First-principles data

Crystal	Space group	Case	Theory	Remark	Atomic volume [Å3/atom]	lab value
Pb₂FeTaO₆ (lead iron tantalate)	P4/mmm, No. 123	-	r2SCAN	not the ground state	12.9	-
V₃Te₂Se₂	C2/m, No. 12	(010)-layered antiferromagnetic order	r2SCAN	-	22.1	-
Ni₃InSn₂	P6/mmm, No. 191	-	MACE-MPA-0 (machine-learned potential)	-	17.5	-
SrTa2O6	C2/m	+1.5% biaxial strain in the (100) plane	SevenNet-l3i5 (machine-learned potential)	-	15.4	unstrained SrTa2O6 (Pnma): volume = 13.12 Å³/atom (diffraction)
YFeGa	P4/nmm, No. 129	+1% (110) biaxial strain	PET-OMAD-S (machine-learned potential)	-	18.6	-
SrPbBi4O8	Cm	-	rev-vdW-DF2	-	18.1	-
Ba₄Mo₂SO₇	C2/m, No. 12	-	r2SCAN	-	16.8	-
BiSe₂ (bismuth diselenide)	P-1, No. 2	pressurized to 4 GPa	rVV10	-	27.2	-
ε-Cu3Sn	Pmmn	-	PBEsol	-	13.8	volume = 14.05 Å³/atom (diffraction)
GdOH	R-3m, No. 166	-1.5% (0001) biaxial strain	r2SCAN	-	13.0	-
AuAg4	I4/mmm	-	HSE06	-	17.6	-
SnGe₅Se₁₂	C2, No. 5	ε_[100] = +2%, uniaxial	PBEsol	-	29.6	-
IrSeF	P3m1	-	r2SCAN+rVV10	-	16.5	-
Ca₂CoPO₆	Fm-3m, No. 225	-	MACE-MPA-0 (machine-learned potential)	-	10.4	-
CoSnO₃ (cobalt metastannate)	R-3, No. 148	-	rigid-ion Morse (force field)	-	11.5	-
Co9Cu5	Amm2	+2.4% biaxial strain in the (001) plane	PBEsol	-	11.0	-
Sr₃Sb₂O₈	R-3m, No. 166	-	r2SCAN	-	15.8	-
HfTiZr₂O₂	P1, No. 1	-	HSE03	-	14.8	-
HfNi₄S₄	I-42m, No. 121	-0.5% (110) biaxial strain	r2SCAN+rVV10	-	16.2	-
InGeP	P6₃mc, No. 186	-3% (11-20) biaxial strain	PET-OMAD-S (machine-learned potential)	-	20.6	-
wurtzite CdS	P63mc	+1% uniaxial strain along [1-100]	mBEEF	-	25.9	unstrained CdS (P63mc): volume = 25.12 Å³/atom (diffraction)
TaC	P63/mmc	started as wurtzite	LDA	-	12.6	TaC (Fm-3m): volume = 11.04 Å³/atom (diffraction)
Ni2O3	Ia-3	-	PBEsol	doubtful	9.0	-
TiMoFe₂As₄	Pm, No. 6	-	r2SCAN	-	15.9	-
Ti2CrN3	I4/mmm	-	LDA	-	8.8	-
TaIn₂	P6₂22, No. 180	-	r2SCAN	-	20.8	-
TcPdO₄	P2₁/c, No. 14	-1.5% (001) biaxial strain	r2SCAN	-	10.7	-
Zn₅SeTe₄	Cm, No. 8	-	PBEsol	-	26.8	-
CaPdBN	P4/nmm, No. 129	+3% (110) biaxial strain	PBEsol	-	13.8	-
TlIn₄I₅	R-3m, No. 166	-	PBEsol	-	39.7	-
Co3CuAl3	R3m	+1.5% uniaxial strain along [0001]	PET-OMat-S (machine-learned potential)	-	12.8	-
Y₂BiO₂	I4/mmm, No. 139	-	r2SCAN	-	20.2	-